crystal & space group & system & method & remark & calculated minimum direct band gap [eV] & experiment \\
\hline
La$_2$PbSnO$_6$ & R$\bar{3}$, No. 148 & - & GW (G0W0 from PBEsol) & - & 3.908 & - \\
MgHg$_7$SSe$_7$ & P3m1, No. 156 & - & M05-2X & - & 2.521 & - \\
HgMoO4 & C2/c & +2.4% biaxial strain in the (100) plane, other dimensions held & PBEsol & - & 2.393 & - \\
delafossite ScCuO$_2$ & R$\bar{3}$m, No. 166 & uniaxial strain ε = -1.6% along [1$\bar{1}$00] & MS0 & - & 2.412 & unstrained ScCuO2 (3-layer polytype, R-3m): optical gap 3.88 eV (powder, UV-vis absorption spectra) \\
ZnTiN$_2$ & I$\bar{4}$2d, No. 122 & - & DD-PBE0 & - & 3.553 & - \\
double perovskite Sr$_2$AlNbO$_6$ & - & - & HSE06 & - & 4.610 & - \\
CsRbK$_2$ZnAs$_2$ & R3m, No. 160 & - & SCAN+rVV10 & - & 0.979 & - \\
Ga$_4$N$_3$P & Pm, No. 6 & same cell size and shape as Al$_4$N$_3$P & HSE06 & - & 0.675 & - \\
SnPbSi$_2$O$_8$ & Cmm2, No. 35 & same cell size and shape as SnGeSi$_2$O$_8$ & TASK & - & 3.193 & - \\
hexagonal ZnTe & P6$_3$mc, No. 186 & -2.4% (10$\bar{1}$0) biaxial strain & PBEsol & - & 1.258 & ZnTe (P63mc): band gap 2.3 eV (nanostructure, micro-photoluminescence of single nanowires at room temperature) \\
KNa$_2$PO$_3$S & Cm, No. 8 & -1.5% biaxial (001) strain at constant perpendicular cell length & r2SCAN & - & 5.115 & - \\
Mg$_2$BN$_2$Br & C2/c, No. 15 & at 2 GPa & B3LYP & - & 5.666 & - \\
rhombohedral perovskite KNbO$_3$ & - & -2% (11$\bar{2}$0) biaxial strain & HSE06 & - & 4.271 & - \\
Ba$_4$N$_2$HBr & R$\bar{3}$m, No. 166 & - & DSH & - & 2.860 & - \\
BaMgSe$_2$ & Cmcm, No. 63 & same cell size and shape as BaMgS$_2$ & DD-RSH-CAM & - & 3.175 & - \\
AlBN$_2$ & Cm, No. 8 & - & HSE06 & - & 4.834 & - \\
GaBP$_2$ & P3m1, No. 156 & under uniaxial strain of +2% in the [1$\bar{1}$00] direction, other dimensions fixed & HSE06 & - & 1.627 & - \\
NaBO$_2$ & Cmc2$_1$, No. 36 & uniaxial strain ε = +3% along [010] & LDA & doubtful: it relaxed to a cell whose proportions differ from the given one's by over 8% & 4.564 & - \\
Be$_6$S$_5$O & P31m, No. 157 & -0.8% (0001) biaxial strain & HSE06 & - & 4.642 & - \\
KN$_3$ & R$\bar{3}$m, No. 166 & - & MS1 & - & 4.832 & - \\
B$_5$N$_4$P & I$\bar{4}$, No. 82 & - & GFN1-xTB (tight binding) & - & 6.324 & - \\
Pt$_4$S$_3$Se$_3$Te$_2$ & P3m1, No. 156 & - & HSE06 & - & 1.288 & - \\
Sc$_2$InN$_3$ & P2/m, No. 10 & - & HSE06 & - & 1.904 & - \\
chalcopyrite LiInTe$_2$ & I$\bar{4}$2d, No. 122 & +1.6% (110) biaxial strain & HSE06 & - & 2.181 & unstrained LiInTe2 (tetragonal, I-42d): band gap 1.5 eV (direct) \\